DFT results

With PET-OMAD-S (machine-learned potential), we obtain for Ba2TiMoO6 (#123) a Voigt–Reuss–Hill shear modulus of 100.2 GPa, a Young's modulus E in the Hill approximation of 253.5 GPa, a stiffness matrix element C11 of 324.6 GPa, a stiffness matrix element C12 of 110.4 GPa, a stiffness matrix element C13 of 111.7 GPa and a stiffness matrix element C33 of 304.2 GPa.
With PBE, we obtain for BiSb (#11) a Voigt–Reuss–Hill shear modulus of 17.21 GPa and a Young's modulus E in the Hill approximation of 43.72 GPa.
With PET-OMat-S (machine-learned potential), we obtain for Ru4Ge3Sn (#146) a Voigt–Reuss–Hill shear modulus of 62.88 GPa, a Young's modulus E in the Hill approximation of 166.5 GPa, a stiffness matrix element C11 of 252.5 GPa, a stiffness matrix element C12 of 118.1 GPa, a stiffness matrix element C13 of 109.9 GPa and a stiffness matrix element C33 of 237.5 GPa.
Calculations on C40 CrSi2 with MACE-MPA-0 (machine-learned potential) yield a Voigt–Reuss–Hill shear modulus of 138.7 GPa, a Young's modulus E in the Hill approximation of 339.7 GPa, a relative energy vs. the P6222 polymorph of 0.00 meV atom⁻¹, a Poisson's ratio (Voigt–Reuss–Hill average) of 0.225, a longitudinal wave speed c_L in a polycrystal of 8.809 km/s and an aggregate shear-wave velocity V_S of 5.249 km/s. As measured, CrSi2 (P6422) has a shear modulus of 153.3 GPa (single crystal), a Young's modulus of 354.6 GPa (single crystal) and a Poisson's ratio of 0.16 (single crystal).